Computed values

Tl2GeS in I-42d; revPBE0; average volume per atom: 30.8 Å^3/atom
Zn2Ge3O8 in C2/m; MACE-MPA-0+D3(BJ) (machine-learned potential); average volume per atom: 10.7 Å^3/atom; vs measured: Zn2Ge3O8 (P4332): volume = 10.65 Å³/atom (diffraction)